First-principles data

CoFePd2 in Pmmm, #47 was studied in PET-OMat-S (machine-learned potential), where its bulk modulus K equals 150 GPa.
C3Hf2N3NbZr3 in P31m, #157 was studied in DFT (PBE), where its bulk modulus K equals 239 GPa.
Within MACE-MPA-0 (machine-learned potential), Ga3S4Sb in I4/mmm, #139 is found to have a bulk modulus K of 58 GPa.
GeNiRuSi in P21, #4 was studied in SevenNet-l3i5 (machine-learned potential), where its bulk modulus K equals 174 GPa.
Within GFN1-xTB (tight binding), Ge5Sn3 in P-43m, #215 is found to have a bulk modulus K of 67 GPa.
Within Stillinger-Weber (force field), Hg5Se2Te3 in R3m, #160 is found to have a bulk modulus K of 46 GPa.
N2OSiTi in Cc, #9 was studied in MACE-MPA-0+D3(BJ) (machine-learned potential) (remark: doubtful: it relaxed to a cell whose proportions differ from the given one's by over 8%), where its bulk modulus K equals 106 GPa.
Al2As3Ga4P2Sb in Cm, #8 was studied in PET-MAD-S 1.6 (machine-learned potential), where its bulk modulus K equals 68 GPa.
Within PET-MAD-S 1.6+D3(BJ) (machine-learned potential), In2N7Sc5 in C2/m, #12 is found to have a bulk modulus K of 199 GPa.
AgCrSeTe in R3m, #160 was studied in PET-OMat-S (machine-learned potential), where its bulk modulus K equals 43 GPa.
Within PET-MAD-S 1.6 (machine-learned potential), NbWMo2 in Cmm2 is found to have a bulk modulus K of 179 GPa.
Within DFT (PBEsol), cubic O2Sn in Pa-3, #205 is found to have a bulk modulus K of 212 GPa. As measured, it has a bulk modulus of 307 GPa (powder, diamond-anvil X-ray diffraction).
Within PET-OMat-S (machine-learned potential), Co2LiO2S2 in Cm, #8 is found to have a bulk modulus K of 80 GPa.
CdMgSeTe3Zn2 in Pm, #6 was studied in PET-OMAD-S+D3(BJ) (machine-learned potential), where its bulk modulus K equals 50 GPa.
Within GFN1-xTB (tight binding), Al4As6GaIn in C222, #21 is found to have a bulk modulus K of 64 GPa.
Within PET-MAD-S 1.6 (machine-learned potential), Ba4Mg2In2SiGe3 in Fmm2 is found to have a bulk modulus K of 38 GPa.